Compound, Space group, Case, Functional, Remark, Result, measured
FHZr₂, "P4̄m2, tetragonal", at 6 GPa, AM05, -, density of states within about 0.2 eV of the Fermi level 0.430 states/eV per atom; mean Fermi velocity 3.382 10⁵ m/s, -
NPY₂, "P4/mmm, tetragonal", -, PBE, -, density of states within about 0.2 eV of the Fermi level 0.069 states/eV per atom, -
PtNi3Zn4, R3, -, LDA, -, density of states within about 0.2 eV of the Fermi level 0.492 states/eV per atom, -
Nd2CuO4-type La₂O₄Pd, -, -, PBEsol, doubtful, density of states within about 0.2 eV of the Fermi level 0.342 states/eV per atom, -
AlNi₃Zn₂, "P4/mmm, tetragonal", -1.2% uniaxial strain along [110], PBE, -, "density of states within about 0.2 eV of the Fermi level 0.467 states/eV per atom; energy relative to the unstrained cell 0.388 meV/atom; uniaxial stress, positive in tension -0.806 GPa", -
TiCrC2, R-3m, "+1.6% biaxial strain in the (11-20) plane, other dimensions held", r2SCAN, -, density of states within about 0.2 eV of the Fermi level 0.453 states/eV per atom; mean Fermi velocity 3.036 10⁵ m/s, -
NiCu, Pmmn, -0.75% biaxial strain in the (001) plane, PBEsol, -, "density of states within about 0.2 eV of the Fermi level 0.974 states/eV per atom; mean Fermi velocity 2.299 10⁵ m/s; spin polarisation near the Fermi level -47.04 %; largest spin moment on one atom 0.316 μB; energy relative to the unstrained cell 1.427 meV/atom; mean in-plane stress, positive in tension -2.428 GPa", -
MoN₅Nb₄, "R3̄m, rhombohedral", -, PBEsol, doubtful, density of states within about 0.2 eV of the Fermi level 0.492 states/eV per atom, -
MnTe, "Fm3̄m, cubic", -, PBE, -, density of states within about 0.2 eV of the Fermi level 0.675 states/eV per atom; mean Fermi velocity 5.033 10⁵ m/s; spin polarisation near the Fermi level -24.85 %; largest spin moment on one atom 4.084 μB, "MnTe (P63/mmc): ordered moment 4.62 μB (single crystal, for Mn, 2 K, single-crystal neutron diffraction)"
alpha-MoSi₂, -, +2% biaxial strain in the (110) plane, revPBE, -, density of states within about 0.2 eV of the Fermi level 0.095 states/eV per atom, -
NiPtRu₃Si₅, "P4mm, tetragonal", -, optB86b-vdW, doubtful, density of states within about 0.2 eV of the Fermi level 0.266 states/eV per atom, -
BrNiS, -, "2D sheet, +6% uniaxial strain along a shortest lattice vector, other dimensions held", LDA, -, "density of states within about 0.2 eV of the Fermi level 0.649 states/eV per atom; energy relative to the unstrained cell 24.13 meV/atom; uniaxial stress, positive in tension 5.138 N/m", -
ordered PdGe₀.₅Si₀.₅, "Pmc2₁, orthorhombic", +3.6% shear strain between [001] and [100], rSCAN, -, density of states within about 0.2 eV of the Fermi level 0.271 states/eV per atom, -
Al₄Co₃Rh, "Im3̄m, cubic", -, r2SCAN, -, density of states within about 0.2 eV of the Fermi level 0.335 states/eV per atom, -
ordered Hf₀.₅Zr₀.₅, "Pm3̄m, cubic", at 3 GPa, TPSS, -, density of states within about 0.2 eV of the Fermi level 1.621 states/eV per atom; mean Fermi velocity 4.126 10⁵ m/s, -
Pd₂Si₄TaTi, "Pm, monoclinic", at 2.5 GPa, LDA, -, density of states within about 0.2 eV of the Fermi level 0.370 states/eV per atom, -
CGe₂Si, "P3m1, trigonal", -, PBE, -, density of states within about 0.2 eV of the Fermi level 0.285 states/eV per atom, -
NaTl-type GaLi, -, -, PBEsol+D3(BJ), -, density of states within about 0.2 eV of the Fermi level 0.162 states/eV per atom; mean Fermi velocity 4.966 10⁵ m/s, -
ordered Sn₁.₅Ge₂.₅C, "Imm2, orthorhombic", -1.5% biaxial strain in the (001) plane, revPBE+D3(BJ), "doubtful: the k-mesh, or the interpolation on it, may be too coarse", density of states within about 0.2 eV of the Fermi level 0.160 states/eV per atom, -
α-Sn, "Fd3̄m, cubic", at 3 GPa, r2SCAN, doubtful, density of states within about 0.2 eV of the Fermi level 0.020 states/eV per atom, -
Nb, Im-3m, -, PBE, -, density of states within about 0.2 eV of the Fermi level 1.548 states/eV per atom; mean Fermi velocity 5.514 10⁵ m/s, -
FeTe₂, "P3̄m1, trigonal", -, r2SCAN, -, density of states within about 0.2 eV of the Fermi level 0.955 states/eV per atom; mean Fermi velocity 2.993 10⁵ m/s; spin polarisation near the Fermi level -41.61 %; largest spin moment on one atom 2.025 μB, -
WTa3N4, P2/m, on the lattice of WMo3N4, PBE, -, density of states within about 0.2 eV of the Fermi level 0.334 states/eV per atom, -
C₃Sn₅, "P4̄3m, cubic", -, PBE+D3, -, density of states within about 0.2 eV of the Fermi level 0.243 states/eV per atom, -
OSb₂Te₂, "P4/nmm, tetragonal", on the lattice of Sb2OSe2, PBE+D3(BJ), doubtful, density of states within about 0.2 eV of the Fermi level 0.142 states/eV per atom, -
BiIn₂Sb, "P2₁/m, monoclinic", +1.6% biaxial strain in the (001) plane, PBEsol, -, "density of states within about 0.2 eV of the Fermi level 0.265 states/eV per atom; mean in-plane stress, positive in tension 0.809 GPa", -
Hf₃N₅TiV, "Imm2, orthorhombic", -1% uniaxial strain along [010], PBE, doubtful, "density of states within about 0.2 eV of the Fermi level 0.555 states/eV per atom; energy relative to the unstrained cell 1.767 meV/atom; uniaxial stress, positive in tension -5.508 GPa", -
C₃Mo₃NbSi, "Immm, orthorhombic", -, PBEsol, -, density of states within about 0.2 eV of the Fermi level 0.699 states/eV per atom, -
CHfN₃Ti₃, "R3m, rhombohedral", +2% biaxial strain in the (0001) plane, revPBE, -, density of states within about 0.2 eV of the Fermi level 0.369 states/eV per atom, -
Al₂Ni, "P3̄m1, trigonal", -, r2SCAN+rVV10, -, density of states within about 0.2 eV of the Fermi level 0.392 states/eV per atom, -
I₂SSi, "C2/m, monoclinic", +3% uniaxial strain along [010], PBE, -, density of states within about 0.2 eV of the Fermi level 0.501 states/eV per atom, -
NdPd₂Si₂, "I4/mmm, tetragonal", -, WC, -, density of states within about 0.2 eV of the Fermi level 3.334 states/eV per atom; spin polarisation near the Fermi level 80.54 %; largest spin moment on one atom 3.181 μB, -